Compound & Space group & System & experimental value & Method & Result \\
\hline
tetragonal BaCu$_{2}$SiS$_{4}$ & #121 & - & - & PET-MAD-S 1.6 (machine-learned potential) & lowest optical phonon at the zone centre (negative if imaginary) 40.12 cm⁻¹ \\
RbCa2BO3Br2 & R32 & - & - & HSE06 & theoretical smallest direct gap 5.414 eV \\
2H-SnS$_{2}$ & #164 & ε_[11-20] = +2.4%, uniaxial & SnS2 (P-3m1): thermal conductivity 3.45 W/(m K) (nanostructure, 16 nm, in the basal plane, 295 K, microfabricated thermoelectric measurement platform) & rev-vdW-DF2 & lowest optical phonon at the zone centre (negative if imaginary) 182.8 cm⁻¹; mean lattice thermal conductivity at 300 K 8.318 W/(m K); lattice thermal conductivity across the c axis at 300 K 11.44 W/(m K); lattice thermal conductivity along the c axis at 300 K 2.086 W/(m K); mean lattice thermal conductivity at 300 K with a single isotope of each element 8.461 W/(m K) \\
rhombohedral LaBiAl$_{2}$O$_{6}$ & #146 & - & - & SG4 & volume 10.8 Å³ per atom \\